At the DFT-r2SCAN level, AlInSe₂ (Cm) shows a unit-cell parameter a of 6.482 Å, a unit-cell parameter b of 3.743 Å, a unit-cell parameter c of 7.996 Å, a calculated density of 5.330 g/cm³, a mean NN distance of 2.740 Å and a ∠(a, c) of the conventional cell of 105.7 degrees.
According to DFT-r2SCAN, Cu₂CdSnSTe₃ (Cm) (at 0.5 GPa) has a unit-cell parameter a of 8.566 Å, a unit-cell parameter b of 8.589 Å, a unit-cell parameter c of 7.318 Å, a calculated density of 5.834 g/cm³, a mean NN distance of 2.463 Å and a shortest center-to-vertex distance in the Cu coordination polyhedron of 2.282 Å.
According to DFT-r2SCAN, SrMg2Ti2O7 (Imm2) (at 4 GPa) has a unit-cell parameter a of 3.941 Å, a unit-cell parameter b of 16.39 Å, a unit-cell parameter c of 4.009 Å, a calculated density of 4.410 g/cm³, a mean NN distance of 1.978 Å and a shortest center-to-vertex distance in the Mg coordination polyhedron of 1.988 Å.
According to DFT-r2SCAN, In₄GaP₃Sb₂ (Imm2) has a unit-cell parameter a of 4.286 Å, a unit-cell parameter b of 4.306 Å, a unit-cell parameter c of 30.43 Å, a calculated density of 5.118 g/cm³ and a mean NN distance of 2.604 Å.
At the r2SCAN+D3(BJ) level, ZrTiSnS₆ (Cm) shows a unit-cell parameter a of 13.19 Å, a unit-cell parameter b of 3.581 Å, a unit-cell parameter c of 8.654 Å, a calculated density of 3.794 g/cm³, a mean NN distance of 2.472 Å and a ∠(a, c) of the conventional cell of 105.4 degrees.
At the r2SCAN+D3(BJ) level, Tl₂O₂ClI (Pmm2) (+1.2% biaxial strain in the (001) plane) shows a unit-cell parameter a of 3.885 Å, a unit-cell parameter b of 4.213 Å, a unit-cell parameter c of 8.747 Å, a calculated density of 6.997 g/cm³, a mean NN distance of 2.415 Å and a shortest center-to-vertex distance in the O coordination polyhedron of 2.220 Å.
According to DFT-r2SCAN, B2 VRu has a unit-cell parameter a of 2.986 Å, a calculated density of 9.479 g/cm³, a mean NN distance of 2.586 Å, a shortest center-to-vertex distance in the Ru coordination polyhedron of 2.586 Å and a longest Ru–neighbour distance in the first coordination sphere of 2.586 Å. Experimentally, it has a = 2.99 Å (diffraction).
According to DFT-r2SCAN, Pd₄InGaAl₄ (C2/m) (at 9 GPa) has a unit-cell parameter a of 12.55 Å, a unit-cell parameter b of 4.215 Å, a unit-cell parameter c of 7.344 Å, a calculated density of 7.564 g/cm³, a mean NN distance of 2.470 Å and a shortest center-to-vertex distance in the Al coordination polyhedron of 2.439 Å.
According to DFT-r2SCAN, TaSi2C3 (P3m1) (+1% uniaxial strain along [0001]) has a unit-cell parameter a of 3.158 Å, a unit-cell parameter c of 8.131 Å, a calculated density of 6.457 g/cm³, a mean NN distance of 1.936 Å, a shortest center-to-vertex distance in the C coordination polyhedron of 1.910 Å and a longest C–neighbour distance in the first coordination sphere of 2.181 Å.
According to DFT-r2SCAN, Sr5Se4Te (I4/m) has a unit-cell parameter a of 10.06 Å, a unit-cell parameter c of 6.378 Å, a calculated density of 4.540 g/cm³ and a mean NN distance of 3.114 Å.
According to DFT-r2SCAN, Mg₃Cu₃S₄Te₂ (P3m1) has a unit-cell parameter a of 3.902 Å, a unit-cell parameter c of 20.46 Å, a calculated density of 3.982 g/cm³, a mean NN distance of 2.392 Å, a shortest center-to-vertex distance in the S coordination polyhedron of 2.260 Å and a longest S–neighbour distance in the first coordination sphere of 2.390 Å.
At the DFT-r2SCAN level, Co₃Ag₂Cu₃ (P3m1) shows a unit-cell parameter a of 2.620 Å, a unit-cell parameter c of 17.29 Å, a calculated density of 9.426 g/cm³ and a mean NN distance of 2.528 Å.
At the DFT-HSE06 level, 2H-barium nickelate (-2% uniaxial strain along [0001]) shows a unit-cell parameter a of 5.662 Å, a unit-cell parameter c of 4.679 Å, a calculated density of 6.237 g/cm³, a mean NN distance of 2.045 Å, a shortest center-to-vertex distance in the Ni coordination polyhedron of 1.847 Å and a longest Ni–neighbour distance in the first coordination sphere of 1.847 Å. In experiments on unstrained BaNiO3 (P63/mmc), a = 5.625, c = 4.82 Å (powder X-ray diffraction).
At the DFT-r2SCAN level, AgZn₃InS₅ (P1) shows a unit-cell parameter a of 6.433 Å, a unit-cell parameter b of 6.788 Å, a unit-cell parameter c of 10.38 Å, a calculated density of 4.485 g/cm³, a mean NN distance of 2.359 Å and a shortest center-to-vertex distance in the In coordination polyhedron of 2.455 Å.
According to DFT-r2SCAN, Ga₃Al₂P₄Sb (R3m) has a unit-cell parameter a of 3.957 Å, a unit-cell parameter c of 48.55 Å, a calculated density of 3.850 g/cm³ and a mean NN distance of 2.387 Å.
At the r2SCAN+D3(BJ) level, Hf₂SnS₅Se (P3m1) shows a unit-cell parameter a of 3.659 Å, a unit-cell parameter c of 17.86 Å, a calculated density of 5.731 g/cm³ and a mean NN distance of 2.564 Å.
According to DFT-r2SCAN, A-type yttrium oxide (P3̄m1) (+0.75% uniaxial strain along [1-100]) has a unit-cell parameter a of 3.672 Å, a unit-cell parameter c of 5.842 Å, a calculated density of 5.532 g/cm³, a mean NN distance of 2.269 Å, a shortest center-to-vertex distance in the Y coordination polyhedron of 2.199 Å and a longest Y–neighbour distance in the first coordination sphere of 2.599 Å. In the lab, unstrained Y2O3 (Ia-3) shows a density of 5.01 g/cm³ (298 K).
According to DFT-HSE06, Ba₂OsBiO₆ (R3̄) (at 3 GPa) (remark: not the ground state) has a unit-cell parameter a of 5.987 Å, a unit-cell parameter c of 14.46 Å, a calculated density of 8.546 g/cm³, a mean NN distance of 2.144 Å, a shortest center-to-vertex distance in the Bi coordination polyhedron of 2.293 Å and a longest Bi–neighbour distance in the first coordination sphere of 2.293 Å.
At the DFT-r2SCAN level, Ba₂RuN₂ (I4/mmm) shows a unit-cell parameter a of 4.165 Å, a unit-cell parameter c of 13.07 Å, a calculated density of 5.914 g/cm³ and a mean NN distance of 2.251 Å.
At the DFT-r2SCAN level, Cu2HgSnTeSe3 (Cm) shows a unit-cell parameter a of 8.440 Å, a unit-cell parameter b of 8.429 Å, a unit-cell parameter c of 7.186 Å, a calculated density of 6.467 g/cm³, a mean NN distance of 2.496 Å and a ∠(a, c) of the conventional cell of 125.5 degrees.
At the DFT-r2SCAN level, V2Mn3Al (Cmmm) (+0.8% uniaxial strain along [100]) (remark: doubtful) shows a unit-cell parameter a of 4.278 Å, a unit-cell parameter b of 12.74 Å, a unit-cell parameter c of 3.028 Å, a calculated density of 5.910 g/cm³, a mean NN distance of 2.592 Å and a shortest center-to-vertex distance in the Mn coordination polyhedron of 2.566 Å.
At the r2SCAN+D3(BJ) level, Mo₃S₃SeTe₂ (Cm) shows a unit-cell parameter a of 5.724 Å, a unit-cell parameter b of 9.896 Å, a unit-cell parameter c of 6.864 Å, a calculated density of 6.331 g/cm³, a mean NN distance of 2.484 Å and a ∠(a, c) of the conventional cell of 104.3 degrees.
At the DFT-r2SCAN level, TiNbMo2 (Pm) shows a unit-cell parameter a of 2.826 Å, a unit-cell parameter b of 4.502 Å, a unit-cell parameter c of 5.228 Å, a calculated density of 8.476 g/cm³, a mean NN distance of 2.689 Å and a ∠(a, c) of the conventional cell of 101.5 degrees.
According to DFT-r2SCAN, MoMnIrSi (Imm2) (remark: doubtful) has a unit-cell parameter a of 4.233 Å, a unit-cell parameter b of 4.233 Å, a unit-cell parameter c of 5.987 Å, a calculated density of 11.49 g/cm³, a mean NN distance of 2.592 Å and an average distance from Si to its 8 nearest neighbors of 2.592 Å.